Simulation summary

Co2Pd2GaSb (space group P-6m2) by MACE-MPA-0 (machine-learned potential) → formation energy -0.18 eV/atom
CuZnAs (space group P6_3mc), -4.5% isotropic strain within the (11-20) plane by PBEsol → volume 16.6 Å³/atom
CsRb3P2Br10 (space group Pmm2) by LDA → volume 32.8 Å³/atom
Cs2LiNF6 (space group Fm-3m) by r2SCAN → volume 15.0 Å³/atom
MnCo2Ge (space group Fm-3m), -1.6% biaxial strain in the (001) plane by HSE06 → calculated band gap 0.00 eV [measured: unstrained MnCo2Ge (L21 Heusler, Fm-3m): band gap = 0 eV (metallic, no gap)]
Ca4Zn2N2BiSb (space group P4/mmm) by MACE-MPA-0 (machine-learned potential) → bulk modulus 57 GPa
SiI3F (space group Pnma), pressure: 4.5 GPa by rVV10 → volume 29.2 Å³/atom
Mn2Fe3Co5 (space group P4/mmm), pressure: 12 GPa by MACE-MPA-0 (machine-learned potential) → volume 10.4 Å³/atom
K2Li4SbAs (space group Pmm2), +1.5% isotropic strain within the (001) plane by MACE-MPA-0 (machine-learned potential) → energy relative to the unstrained cell 1.882 meV/atom, mean in-plane stress, positive in tension 0.771 GPa
GaInB6N8 (space group Pmm2), pressure: 1 GPa by rev-vdW-DF2 → volume 10.2 Å³/atom
SrMgO4 (space group C2), +1.5% isotropic strain within the (100) plane by AM05 → electron effective mass 1.42 m_e
Co2HfZr2S8 (space group C2/m), on the lattice of Mn2HfZr2S8 by PBEsol → density of states within about 0.4 eV of the Fermi level 0.617 states/eV per atom, spin polarisation near the Fermi level -27.88 %, largest spin moment on one atom 1.052 μB
NaMg2AlSeS3 (space group Cm), +2% biaxial strain in the (010) plane, other dimensions held by GLLB-SC → electron effective mass 0.31 m_e
BaSrCo4O8 (space group P-3) by BLYP → magnetic moment 0.00 μB/atom
Ti6C5S (space group C2/m), at 3 GPa by CHGNet 0.3.0 (machine-learned potential) → volume 10.9 Å³/atom
CdZn7 (space group Fm-3m) by GAM (remark: without LO-TO splitting) → highest zone-center phonon 200 cm-1
PtCo3 (space group Pm-3m), -0.8% biaxial strain in the (110) plane by TM → density of states within about 0.2 eV of the Fermi level 1.071 states/eV per atom, mean Fermi velocity 3.113 10⁵ m/s, spin polarisation near the Fermi level -68.49 %, largest spin moment on one atom 1.790 μB
ZrMnGaC (space group P-6m2) by PBEsol → volume 13.5 Å³/atom
BaSrCa2Zn4Sn4 (space group C2/m) by BEEF-vdW (remark: doubtful) → density of states within about 0.4 eV of the Fermi level 0.269 states/eV per atom
Ru2NiRhAl2 (space group P4mm), pressure: 5 GPa by r2SCAN → density of states within about 0.4 eV of the Fermi level 0.804 states/eV per atom
VCd (space group P2_1/m) by r2SCAN → spin polarisation near the Fermi level -8.39 %, largest spin moment on one atom 0.430 μB
NpB2C (space group R-3m) by r2SCAN → magnetic moment 0.79 μB/atom
CaLaAuGa (space group F-43m) by PBEsol → density of states within about 0.2 eV of the Fermi level 0.635 states/eV per atom, mean Fermi velocity 4.813 10⁵ m/s, shear modulus (Hill average) 24.35 GPa, Young's modulus (Hill average) 64.40 GPa, elastic constant C11 81.03 GPa, elastic constant C12 50.17 GPa
V4C2InSn (space group P-6m2), in the V4C2SnGe lattice by MACE-MPA-0 (machine-learned potential) → elastic constant C44 94.34 GPa, Poisson's ratio (Hill average) 0.310, longitudinal speed of sound in a polycrystal 6.735 km/s, transverse speed of sound in a polycrystal 3.533 km/s, elastic Debye temperature 503.6 K
copper cyanide (space group P6mm), biaxially strained by +2.4% in the (11-20) plane, cell otherwise fixed by BLYP (remark: doubtful: it relaxed to a cell whose proportions differ from the given one's by over 8%) → hole mass (harmonic mean over directions) 3.382 m_e, energy relative to the unstrained cell 16.77 meV/atom, mean in-plane stress, positive in tension 5.291 GPa
CoRh6Au (space group P4/mmm) by HISS (remark: not the ground state) → density of states within about 0.4 eV of the Fermi level 0.739 states/eV per atom, spin polarisation near the Fermi level -4.25 %, largest spin moment on one atom 2.575 μB
La3BiSe2 (space group P-3m1), pressure: 1 GPa by HSE06 → calculated band gap 0.00 eV
SrAg3Al2 (space group P6/mmm), +1.5% uniaxial strain along [0001] by MACE-MPA-0 (machine-learned potential) → volume 21.5 Å³/atom
CaB2O3F2 (space group P31m) by r2SCAN → formation energy -3.16 eV/atom
C9H5N (space group P-1), +0.75% biaxial strain in the (001) plane by non-SCC DFTB+LJ (tight binding) → calculated smallest direct gap 3.946 eV
Tl2NbBr6 (space group C2/m) by r2SCAN → formation energy -1.15 eV/atom
TaMnAu6 (space group C2/m) by LDA → density of states within about 0.2 eV of the Fermi level 0.506 states/eV per atom, spin polarisation near the Fermi level -24.15 %, largest spin moment on one atom 3.867 μB